DFT results

Formula	Space group	System	Functional	Result	expt.
Al2AsSb	P-4m2	+2.4% biaxial strain in the (001) plane, other dimensions held	vdW-DF-cx	calculated direct band gap 0.622 eV	-
RbCaSbI₆	P312	-	HSE06	calculated direct band gap 3.231 eV	-
Sr₂AlTaO₆	C2/m	-	TPSSh	calculated direct band gap 4.629 eV	-
In₂GaAs₃	I4̄m2	-	HSE06	calculated direct band gap 0.500 eV	-
tetragonal AgGaS₂	-	biaxially strained by -3% in the (110) plane	HSE06	calculated direct band gap 2.340 eV; elastic strain energy 12.99 meV/atom; mean in-plane normal stress in the tension-positive convention -3.174 GPa	unstrained AgGaS2 (I-42d): band gap 2.56 eV
LiNbO₂	R3m	-	MS2	calculated direct band gap 1.861 eV	-
In₄AlP₄Sb	Imm2	ε = +1.5% along [010], all other strain components zero	r2SCAN+rVV10	calculated direct band gap 0.657 eV	-
LiYTeSe	R3m	-	HSE06	calculated direct band gap 3.014 eV	-
InVO₄	Pnc2	-	WC	calculated direct band gap 2.235 eV	-
Pb₃GeSe₄	R3̄m	at the lattice parameters of Pb₃SnSe₄	LDA	calculated direct band gap 0.264 eV	-
ScSeF	P4/nmm	-	LDA	calculated direct band gap 0.469 eV	-
NaAlS₂	P3̄m1	-	PBEsol	calculated direct band gap 3.171 eV	-
TaSbO₅	P4/nmm	-	LDA	calculated direct band gap 2.481 eV	-
AlB₃N₄	P4̄m2	ε_[110] = +3%, uniaxial	evGW0@r2SCAN	calculated direct band gap 5.012 eV	-
MgZn₅Te₆	P3m1	biaxially strained by +1.6% in the (101̄0) plane	TPSSh	calculated direct band gap 1.928 eV	-
ordered Si₀.₅Ge₀.₅	R3̄m	-	HSE06	calculated direct band gap 1.202 eV	-
YWN₃	R3c	at a pressure of 10 GPa	DSH+SOC	calculated direct band gap 2.279 eV	-
AlBP₂	Pmn2₁	ε = +2.4% along [001], all other strain components zero	M11	calculated direct band gap 5.690 eV	-
thortveitite (Sc2Si2O7)	C2/m	-	PBEsol	calculated direct band gap 4.558 eV	-
InB₃N₄	P4̄m2	-	LDA+SOC	calculated direct band gap 1.527 eV	-
HgIn₄Sb₄Se	R3m	at the lattice parameters of HgIn₄As₄Se	HISS	calculated direct band gap 0.606 eV	-
K₂RbSc₃Te₆	Cm	-	HSE06	calculated direct band gap 2.211 eV	-
SnHfO₃	P2₁/m	at the lattice parameters of PbHfO₃	HSE06	calculated direct band gap 3.075 eV	-
Sn2GeSi	P-4m2	-1.5% biaxial strain in the (001) plane, other dimensions held	HSE06	calculated direct band gap 0.832 eV	-
CuBO₂	I4̄2d	-	HSE06	calculated direct band gap 3.095 eV	-
InAlPSb	Pmm2	biaxially strained by -3% in the (001) plane	r2SCAN0	calculated direct band gap 1.695 eV	-
C2BiO3	C2/m	-1.6% biaxial strain in the (100) plane	TPSSh	calculated direct band gap 3.439 eV	-
KLa₂NbO₆	C2/m	biaxially strained by +3% in the (010) plane	r2SCAN	calculated direct band gap 4.110 eV	-
MgY₂HfO₆	R3̄	-	HSE06	calculated direct band gap 6.066 eV	-
ordered Mg₀.₂₅Zn₀.₇₅O	P3m1	-	LDA	calculated direct band gap 1.162 eV	Mg0.25Zn0.75O (alloy, P63mc): band gap 3.83 eV (film, optical absorption)
Cs₄Na₂Li₂TeSe₃	Fmm2	-	B3LYP	calculated direct band gap 3.310 eV	-
Na3ScO3	Pm-3m	-	HSE06	calculated direct band gap 3.703 eV	-